Gd3TlC [Pm-3m] was studied in r2SCAN, where its magnetic moment equals 0.00 μB/atom. In experiments on TlInS2 (P63/mmc), the volume is 23.63 Å³/atom (diffraction). TlSe-type TlInS2 [I4/mcm] was studied in r²SCAN+rVV10, where its volume equals 25.3 Å³/atom. Within PBEsol, PbSc3N2 [P63/mmc] is found to have a density of 6.83 g/cm³, an energy above competing phases of -17 meV/atom and a states at Fermi level of 0.23 per eV per atom. farringtonite (Mg3(PO4)2) was studied in r2SCAN, where its shear modulus equals 46 GPa and its Young's modulus equals 116 GPa. Fe3B2 [P4/mbm] was studied in PBEsol, where its density equals 7.51 g/cm³, its energy above competing phases equals 55 meV/atom and its states at Fermi level equals 0.82 per eV per atom. Within HSE06, Rb2Ba6Sb5HO [I4/mcm] is found to have a calculated band gap of 1.48 eV. The (100) surface of Na2Ti4O9 [C2/m] was studied in r²SCAN+U, where its ionization potential equals 5.84 eV. Within r2SCAN, CoAsP [P21/c] is found to have a formation energy of -0.41 eV/atom.